Calculated properties

We ran PET-OMat-S (machine-learned potential) on A15 V₃Au and found that its cell volume per atom is 14.5 A^3/atom. As measured, V3Au (Pm-3m) has a volume of 15.57 Å³/atom (diffraction). When ordered Mg₁.₅Zn₀.₅OS (C2, No. 5) is calculated with LDA, the cell volume per atom is 15.7 A^3/atom. We ran r²SCAN on MoGe (P2₁3, No. 198) and found that its cell volume per atom is 15.4 A^3/atom. When MgScAu₂ (P6₃/mmc, No. 194) is calculated with GGA-PBEsol, the cell volume per atom is 18.9 A^3/atom. When CaAg₂GeS₄ (I222, No. 23) ([100] axis strained uniaxially by +1.5%) is calculated with GGA-PBEsol, the cell volume per atom is 20.9 A^3/atom. We ran HSE12+SOC on Ti₃MoC₄ (R3̄m, No. 166) and found that its cell volume per atom is 9.9 A^3/atom. We ran GGA-PBEsol on Si₄GeC₃ (P4̄3m, No. 215) and found that its cell volume per atom is 12.6 A^3/atom. We ran r2SCAN+rVV10 on Cu2GeSeTe2 (Cmc21) and found that its cell volume per atom is 24.6 A^3/atom.